D88 Mn5Ge3: calculated and measured properties

Band gap: calculated: TM 0.00 eV; GGA-PBEsol 0.00 eV; PBEsol+DMFT 0.00 eV; r2SCAN meta-GGA 0.00 eV; DFT-LDA 0.00 eV; revTPSS 0.00 eV | experiment: 0 eV (metallic, no gap)
Lattice constant c: calculated: GGA-PBEsol 4.883 Å | experiment: 5.053 Å (hexagonal D8_8 (Mn5Si3 type), 300 K, diffraction); 5.038 Å (D8_8); 5.05 Å (hexagonal)
Net moment: calculated: DFT-LDA 1.436 μB/atom; r2SCAN meta-GGA 1.814 μB/atom; TM 1.647 μB/atom; GGA-PBEsol 1.541 μB/atom; revTPSS 1.68 μB/atom | experiment: 1.56 μB (saturation moment per atom, Mn5Si3 type); 1.62 μB/atom (on a bulk sample)